{"compound": "La₂WO₆", "space_group": "Pmn2₁, #31", "system": "-2.25% biaxial strain in the (001) plane", "method": "DFT-HSE06", "remark": "doubtful", "hole mass (harmonic mean over directions) [m_e]": 2.262}
{"compound": "FeRhNi4", "space_group": "Amm2", "system": "+1% biaxial strain in the (001) plane", "method": "DFT-r2SCAN", "density of states within about 0.2 eV of the Fermi level [states/eV per atom]": 0.763, "spin polarisation near the Fermi level [%]": -68.83, "largest spin moment on one atom [μB]": 3.117}
{"compound": "SrZrTi2O7", "space_group": "C2", "system": "on the lattice of CaZrTi2O7", "method": "optB88-vdW", "remark": "doubtful", "hole mass (harmonic mean over directions) [m_e]": 2.610}
{"compound": "Sn₇S₅SeTe", "space_group": "R3m, #160", "method": "MACE-MPA-0 (machine-learned potential)", "remark": "without LO-TO splitting", "top optical phonon [cm-1]": 225}
{"compound": "beta′-TaRu", "system": "+1% biaxial strain in the (100) plane", "method": "HSEsol", "density of states within about 0.2 eV of the Fermi level [states/eV per atom]": 0.647, "mean Fermi velocity [10⁵ m/s]": 7.170}
{"compound": "MnAgGa₂Te₄", "space_group": "I-42m, #121", "method": "DFT-PBEsol", "transverse speed of sound in a polycrystal [km/s]": 1.388, "elastic Debye temperature [K]": 150.3}
{"compound": "C3H5AuClN", "space_group": "P21/m", "system": "at 2 GPa", "method": "rVV10", "volume [Å³/atom]": 10.9}
{"compound": "Cu₂HgSnS₂Se₂", "space_group": "Ama2, #40", "method": "PET-OMat-S (machine-learned potential)", "energy of formation [eV/atom]": -0.26}
{"compound": "Nb₂FeNi₉", "space_group": "P4/mmm, #123", "method": "DFT-PBEsol", "net moment [μB/atom]": 0.35}
{"compound": "HgB₂GeO₆", "space_group": "R-3, #148", "method": "mBJ", "calculated band gap [eV]": 3.89}
{"compound": "CsRbAu₂SSe", "space_group": "Amm2, #38", "method": "DFT-HSE06", "calculated band gap [eV]": 2.31}
{"compound": "Al₅P₂As₃", "space_group": "I-4m2, #119", "method": "DFT-PBEsol", "bulk modulus [GPa]": 78}
{"compound": "Pb3O4", "space_group": "Pbam", "method": "DFT-PBEsol", "volume [Å³/atom]": 16.6, "lab value": "Pb3O4 (P42/mbc): volume 18.20 Å³/atom (293 K, diffraction)"}
{"compound": "AgSc₂AsSe₂", "space_group": "I-4m2, #119", "method": "PET-OMat-S (machine-learned potential)", "lowest optical phonon at the zone centre (negative if imaginary) [cm⁻¹]": 26.32}
{"compound": "RuCuPtAl", "space_group": "F-43m, #216", "method": "SOGGA", "remark": "without LO-TO splitting", "top optical phonon [cm-1]": 265}
{"compound": "La₃LuSc₂O₉", "space_group": "P3m1, #156", "method": "HSE06+BSE", "refractive index at 589 nm with excitons": 2.188}
{"compound": "Ba₄PtPd", "space_group": "C2/m, #12", "method": "PET-OMat-S (machine-learned potential)", "lowest optical phonon at the zone centre (negative if imaginary) [cm⁻¹]": 34.97}
{"compound": "Ru₂Co₃Si₁₀", "space_group": "R-3m, #166", "method": "LAK", "remark": "doubtful: it includes the strain energy of another functional's geometry", "energy of formation [eV/atom]": -0.17}
{"compound": "W₃ZrS₆Te₂", "space_group": "Imm2, #44", "system": "-2% uniaxial strain along [001]", "method": "HSE06+D3(BJ)", "density of states within about 0.4 eV of the Fermi level [states/eV per atom]": 0.248, "energy relative to the unstrained cell [meV/atom]": 5.051, "uniaxial stress, positive in tension [GPa]": -4.239}
{"compound": "Zr₂MnS₄", "space_group": "Fd-3m, #227", "system": "spins ferromagnetic", "method": "DFT (LDA)", "net moment [μB/atom]": 0.58}
{"compound": "TlCrIO₆", "space_group": "C2, #5", "system": "spins up-up-down", "method": "DFT-HSE06", "remark": "doubtful: the k-mesh, or the interpolation on it, may be too coarse", "energy relative to the parallel start [meV per Cr atom]": -14.47}
{"compound": "Ga₃Se₂S", "space_group": "Immm, #71", "method": "DFT-PBEsol", "energy of formation [eV/atom]": -0.40}
{"compound": "Rh₄Pt₆Ni₂CuAu₃", "space_group": "P1, #1", "method": "DFT-PBEsol", "density [g/cm³]": 17.09, "mean distance to the nearest neighbour [Å]": 2.625, "lattice constant a [Å]": 4.722, "lattice constant b [Å]": 5.456, "lattice constant c [Å]": 9.794, "mean distance from the Rh site to its 12 nearest neighbours [Å]": 2.683}
{"compound": "C₂H₆Hg", "space_group": "P2₁/c, #14", "system": "at 0.5 GPa", "method": "MS0", "remark": "doubtful", "hole mass (harmonic mean over directions) [m_e]": 2.606}